DFT (PBEsol) run on chalcopyrite MgSiN₂ finished: a-axis lattice constant = 4.609 Å, unit-cell parameter c = 7.991 Å, calculated density = 3.146 g/cc, mean distance to the closest neighbouring atom = 1.839 Å, shortest Mg–X distance (X in the first shell) = 2.097 Å, maximum first-shell bond length around magnesium = 2.097 Å [measured: MgSiN2 (Pna21): density = 3140 kg/m³ (ceramic, 300 K)]
DFT (PBE) run on magnesium zinc oxide MgZn₅O₆ (P3m1), +0.8% biaxial strain parallel to (101̄0) finished: E_strained − E_unstrained = 0.833 meV per atom, mean biaxial stress (tension positive) = 1.429 GPa
PET-OMAD-S (machine-learned potential) run on gold indium antimonide Au₃In₂Sb (C2/m) finished: atomic volume = 20.9 Å³/atom
PBE+U run on Zn2TiMnO6 (P4/mmm) finished: maximum site-projected spin moment = 3.080 μ_B
PET-OMAD-S+D3(BJ) (machine-learned potential) run on indium scandium oxide InSc₃O₆ (R3), -1% biaxial strain parallel to (0001) finished: atomic volume = 11.5 Å³/atom
modified Tersoff (force field) run on Si (C2/m) finished: lowest Γ-point phonon frequency excluding acoustic modes (imaginary reported as negative) = 76.87 cm⁻¹
WC run on LiGa₂ intermetallic (P6/mmm) (remark: doubtful) finished: ⟨v_F⟩ = 9.106 10⁵ m/s
EAM (force field) run on L12 TaCo₃, -1.5% biaxial strain parallel to (110) finished: atomic volume = 12.1 Å³/atom [measured: unstrained TaCo3 (Pm-3m): volume = 12.36 Å³/atom (diffraction)]
DFT (PBEsol) run on GeSi2O6 (C2), +2% biaxial strain in the (001) plane finished: atomic volume = 13.5 Å³/atom
SevenNet-l3i5 (machine-learned potential) run on marcasite-type RuSb2 (Pnnm) finished: atomic volume = 21.9 Å³/atom [measured: volume = 21.05 Å³/atom (diffraction)]
DFT (PBEsol) run on Ti (Im-3m) finished: calculated density = 4.811 g/cc, mean distance to the closest neighbouring atom = 2.779 Å, a-axis lattice constant = 3.209 Å, d_min(Ti–any atom) = 2.779 Å [measured: density = 4.35 g/cm³ (β, bcc, high-temperature phase), a = 3.313 Å (β, bcc)]
DFT (LDA) run on Sc2InAlN4 (Cmmm) finished: atomic volume = 10.6 Å³/atom
GLLB-SC run on tin platinum sulfide SnPtS₄, 2D sheet, uniaxially strained by +2% along a shortest lattice vector finished: m_h* (harmonic average over directions) = 0.559 m₀
LDA (VWN) run on WCrP₂I₂ (P6̄m2), at the lattice parameters of WMoP₂I₂ (remark: doubtful) finished: density of states within about 0.2 eV of the Fermi energy = 0.699 states/eV per atom
DFT (PBE) run on mercury magnesium sulfide HgMg₃S₄ (P3m1) finished: calculated density = 3.475 g/cc, mean distance to the closest neighbouring atom = 2.483 Å, a-axis lattice constant = 4.100 Å, unit-cell parameter c = 13.19 Å, mean distance d_avg of the 4 nearest atoms from the Mg site = 2.477 Å
DFT (PBE) run on magnesium zinc oxide MgZnO₂ (P3m1), -2% biaxial strain parallel to (0001) finished: low-frequency dielectric constant = 7.5